Simulation summary

When Sr4Au7Sn9 in P-4m2 is calculated with r2SCAN meta-GGA, the E_form is -0.5 eV/atom. When AgScS2 in R3m, #160 is calculated with r2SCAN+rVV10, the E_form is -1.4 eV/atom. We ran r2SCANh on Ca16Sn15AsO48 in P-1, #2 and found that its E_form is -2.5 eV/atom. When Cu7Mn11O24 in P1 is calculated with r2SCAN+U, the E_form is -1.6 eV/atom. When Ti4ZnN2 in P6_3/mmc, #194 is calculated with r2SCAN meta-GGA, the E_form is -1.2 eV/atom. When CoIn24As7Te24 in P1, #1 is calculated with r2SCAN+rVV10, the E_form is -0.3 eV/atom. When D019 Ti3Sn in P6_3/mmc, #194 (spin-unpolarized) is calculated with r2SCAN meta-GGA, the E_form is -0.3 eV/atom. We ran r2SCAN meta-GGA on pyrochlore Ca2Ru2O7 and found that its E_form is -2.0 eV/atom. We ran r2SCAN+rVV10 on Tl2HgBr8 in C2/m, #12 and found that its E_form is -0.5 eV/atom. When Sr23Ni24VO72 in P1, #1 is calculated with r2SCAN+U, the E_form is -1.8 eV/atom. We ran r2SCAN meta-GGA on Ag2CrO2 in P-3m1, #164 and found that its E_form is -1.3 eV/atom. When VCrB4 in P6/mmm is calculated with r2SCAN meta-GGA, the E_form is -0.6 eV/atom. We ran r2SCAN meta-GGA on Rb8Ta6O19 in R-3, #148 and found that its E_form is -2.7 eV/atom. When ScPt2 in I4_1/amd, #141 is calculated with r2SCAN meta-GGA, the E_form is -1.2 eV/atom. When ZrTi6Sn4 in R-3m, #166 is calculated with r2SCAN+rVV10, the E_form is -0.5 eV/atom. When Hf2C in P-3m1, #164 is calculated with r2SCAN meta-GGA, the E_form is -0.7 eV/atom. When HfTa3Co2 in Fmm2, #42 is calculated with r2SCAN meta-GGA, the E_form is -0.2 eV/atom. Experiment gives Co2MnGa (Fm-3m) a formation enthalpy of -120 kJ/mol (powder, 298 K, high-temperature direct synthesis calorimetry). When Heusler Co2MnGa in Fm-3m is calculated with r2SCAN meta-GGA, the E_form is -0.2 eV/atom. When Ba3CaSn2O6 in P-3m1 is calculated with r2SCAN meta-GGA, the E_form is -2.5 eV/atom. When Ti2B in R-3m, #166 is calculated with r2SCAN meta-GGA, the E_form is -0.3 eV/atom. When Co5Ru11 in P4/mmm, #123 is calculated with r2SCAN meta-GGA, the E_form is 0.2 eV/atom. When Y4CdS2 in Cmcm, #63 is calculated with r2SCAN meta-GGA, the E_form is -1.4 eV/atom. When CeGa3 in P6_3/mmc, #194 is calculated with r2SCAN meta-GGA, the E_form is -0.6 eV/atom. We ran r2SCAN meta-GGA on YMn2Si2 in I4/mmm, #139 and found that its E_form is -0.6 eV/atom.